Sc2SnSiO7 (space group Cm); RS-DDH; calculated smallest direct gap 7.037 eV
Na2PdC2 (space group P-3m1); HSE12s; calculated smallest direct gap 1.853 eV; vs experiment: smallest direct gap 2.09 eV (powder, diffuse reflectance)
ScZn3InO6 (space group R3m), at 8 GPa; HSE12s+SOC; calculated smallest direct gap 3.622 eV
ordered Mg0.5Zn0.5Se (space group R-3m), +1% biaxial strain in the (0001) plane; HSE06 hybrid DFT; calculated smallest direct gap 1.537 eV
GeSi2 (space group I4_1/amd), -2% uniaxial strain along [100]; sX-LDA; calculated smallest direct gap 0.655 eV
Cs2Pd3Se4 (space group Fmmm); r²SCAN50; calculated smallest direct gap 4.653 eV
In2Al2P3Sb (space group Amm2); GGA-PBEsol; calculated smallest direct gap 0.548 eV
CSi5 (space group Imm2); HSE06 hybrid DFT (remark: doubtful); calculated smallest direct gap 0.314 eV
CaSc2ZrO6 (space group R3), at 2.5 GPa; HSE03; calculated smallest direct gap 5.950 eV
MgAu2F8 (space group C2/m), -3% biaxial strain in the (001) plane; PBE0; calculated smallest direct gap 4.643 eV
Ag2CdSiSe4 (space group I-42m), +0.5% uniaxial strain along [001]; rMS-RPBEl; calculated smallest direct gap 0.683 eV
Rb3LaBr6 (space group C2/m); HSE06 hybrid DFT; calculated smallest direct gap 5.587 eV